Calculated properties

Al2PAs (R3m) was studied in PBE+D3, where its direction-averaged hole mass mh (harmonic mean) equals 0.283 m_0.
Within PBE, KPdIn (#216) is found to have a volume of 29.1 Å³/atom.
ilmenite TiFeO3 (#148) (under uniaxial strain of +2% in the [0001] direction) was studied in r²SCAN, where its electronic density of states near the Fermi level (within about 0.2 eV) equals 0.227 states/eV per atom, its DOS spin polarization near EF equals -100 % and its highest spin moment of any atom equals 3.704 μ_B. Experiment gives unstrained TiFeO3 (R-3) an ordered moment of 4 μB (for Fe, approximate, neutron diffraction).
Within r²SCAN, PtSn4 (#68) (-3.6% biaxial strain in (001), no Poisson relaxation) is found to have an electronic density of states near the Fermi level (within about 0.2 eV) of 0.259 states/eV per atom, an energy difference ΔE with respect to the unstrained lattice of 36.59 meV atom⁻¹ and a half-trace of the in-plane stress tensor (compression negative) of -7.557 GPa.
Ba2CdGeO5 (#25) was studied in r²SCAN, where its volume equals 16.9 Å³/atom.
Within PET-OMat-S (machine-learned potential), GeBiSbTe4 (#119) is found to have a volume of 33.5 Å³/atom.
rock salt CaO (#225) (+1% equibiaxial strain in (001)) was studied in PBEsol+D4 (remark: without LO-TO splitting), where its ω_max(Γ) equals 295 cm⁻¹. Experimentally, unstrained CaO (Fm-3m) has a highest zone-centre phonon of 295 cm⁻¹ (infrared dielectric response).
TaSi (#65) was studied in r²SCAN, where its electronic density of states near the Fermi level (within about 0.2 eV) equals 0.388 states/eV per atom, its average electron speed at the Fermi level equals 8.817 10⁵ m/s, its VRH shear modulus G equals 98.32 GPa, its E_VRH equals 251.5 GPa, its Poisson's ratio from the Hill-averaged bulk and shear moduli equals 0.279 and its longitudinal sound velocity vl (polycrystalline) equals 5.367 km s⁻¹.
Pb3TaPO8 (#160) was studied in rev-vdW-DF2, where its conduction-band effective mass equals 0.66 m_0.
WMoP2Cl2 (#187) (1.5 GPa) was studied in LDA, where its electronic density of states near the Fermi level (within about 0.2 eV) equals 0.677 states/eV per atom.
Within SevenNet-l3i5 (machine-learned potential), HfZrGe2O8 (#82) is found to have a softest optical mode frequency at q = 0 (negative if unstable) of 139.8 cm⁻¹.
Ga3Al4PAs6 (#8) (-1% equibiaxial strain in (100)) was studied in GFN1-xTB (tight binding), where its volume equals 22.2 Å³/atom.